NbNiAl2 (space group I-4m2); DFT-LDA; volume 14 Å³ per atom
Cu$_2$AgNi (space group P2); SevenNet-0 (machine-learned potential) (remark: without LO-TO splitting); highest zone-center phonon frequency 248 cm⁻¹
K$_5$RbI$_6$ (space group C2/m); PBE0; calculated smallest direct gap 5.671 eV
fluorite-type stannic oxide (space group Fm$\bar{3}$m); AM05+SOC; volume 11 Å³ per atom [lab value: SnO2 (P42/mnm): volume 11.92 Å³/atom (diffraction)]
CdZnTe2 (space group P3m1), +1.6% biaxial strain in the (0001) plane; revPBE; mean electron effective mass 0.08 electron masses
Nb$_2$TaAsO$_{10}$ (space group Pm), at 16 GPa; r²SCAN; volume 12 Å³ per atom
GeTiO$_4$ (space group P312); GGA-PBEsol; volume 21 Å³ per atom
ZnMn$_2$S$_3$ (space group Immm), ε_[001] = +1.5%, uniaxial; DFT-LDA (remark: not the ground state); density of states within about 0.2 eV of the Fermi level 0.563 states/eV per atom; spin polarisation near the Fermi level -22.42 %; largest spin moment on one atom 3.817 μB
C15 Al$_2$Lu; GGA-PBEsol; density of states within about 0.2 eV of the Fermi level 0.589 states/eV per atom
AsBiSe$_2$Te (space group R3m); r2SCAN+D3(BJ); formation energy -0.2 eV per atom
BaZrIr6Si4 (space group P6/mmm); GGA-PBEsol; volume 16 Å³ per atom
Zn2SnGeO6 (space group R3); rigid-ion Morse (force field); bulk modulus 210 GPa
GaBiO$_3$ (space group I4/mcm); MACE-MPA-0 (machine-learned potential); lowest optical phonon at the zone centre (negative if imaginary) -177.5 cm⁻¹
NbTi$_2$Zr$_2$N$_5$ (space group Immm), at 16 GPa; LAK; density of states within about 0.2 eV of the Fermi level 0.386 states/eV per atom
Hf2Zr2S3Se5 (space group P3m1), +1% biaxial strain in the (0001) plane; HSE06@PBE; calculated band gap 1.1 eV
Zn$_2$MgS$_2$Te (space group Imm2); GGA-PBE; transverse speed of sound in a polycrystal 2.378 km/s; elastic Debye temperature 274.1 K
PbCdSeTe (space group Amm2); GGA-PBE; volume 31 Å³ per atom
L12 SnPd$_3$, under uniaxial strain of +1% in the [111] direction, other dimensions fixed; MACE-MPA-0+D3(BJ) (machine-learned potential); energy relative to the unstrained cell 1.326 meV/atom; uniaxial stress, positive in tension 2.599 GPa
Sc$_3$GaN$_4$ (space group P$\bar{6}$m2); HSEsol; calculated band gap 2.2 eV
SnMg$_2$SiN$_4$ (space group C2), at 8 GPa; GGA-PBE; volume 12 Å³ per atom
AlInCO (space group P3m1), (0001)-plane biaxial strain: +1.2%; GGA-PBEsol (remark: doubtful: the average over energy may be far from the value at the Fermi level itself, and can even change the other way); density of states within about 0.2 eV of the Fermi level 0.140 states/eV per atom
matlockite-type CaFI (space group P4/nmm); HSE; calculated band gap 5.3 eV
NiFe$_7$ (space group P4/mmm); GGA-PBE; density of states within about 0.2 eV of the Fermi level 1.101 states/eV per atom; spin polarisation near the Fermi level -17.42 %; largest spin moment on one atom 2.686 μB
NbTaAsP (space group Imm2), ε_[100] = -1%, uniaxial; GGA-PBE; density of states within about 0.2 eV of the Fermi level 0.150 states/eV per atom; mean Fermi velocity 3.385 10⁵ m/s; energy relative to the unstrained cell 1.245 meV/atom; uniaxial stress, positive in tension -2.294 GPa
BST50 (space group P4/mmm), P4/mmm chemical order, 33% hetero-pairs; GGA-PBEsol (remark: doubtful: the cells may differ in a second way, such as a distortion that only some of them made, so their differences needn't come from the stated change); energy relative to the I4mm order -5.566 meV/atom
Sn$_4$ZrHfS$_{12}$, free-standing 2D crystal, uniaxial ε = +4% along the shortest lattice translation; PBE0@PBE; calculated smallest direct gap 2.860 eV
Hf3ZrO8 (space group Pmm2), on the lattice of Hf3TiO8; DFT-LDA; hole mass (harmonic mean over directions) 1.162 m_e
CuCdCeO$_4$ (space group I4mm); r²SCAN; lattice constant a 3.875 Å; lattice constant c 11.69 Å; density 7.193 g/cm³; mean distance to the nearest neighbour 2.119 Å
SnPb$_3$S$_4$ (space group P4/mmm), biaxially strained by +2.4% in the (110) plane, cell otherwise fixed; PBE0; calculated smallest direct gap 1.022 eV
Ta$_3$Sr$_2$BaO$_9$ (space group Cmmm); GGA-PBE; density 8.130 g/cm³; mean distance to the nearest neighbour 2.203 Å; lattice constant a 5.779 Å; lattice constant b 17.31 Å; lattice constant c 4.081 Å; mean distance from the Ta site to its 6 nearest neighbours 2.041 Å
GeSi$_2$N$_4$ (space group Imma), (001)-plane biaxial strain: -0.8%; SevenNet-0 (machine-learned potential) (remark: without LO-TO splitting); highest zone-center phonon frequency 910 cm⁻¹
SrPbF4 (space group P4/mmm); PW91; calculated smallest direct gap 4.920 eV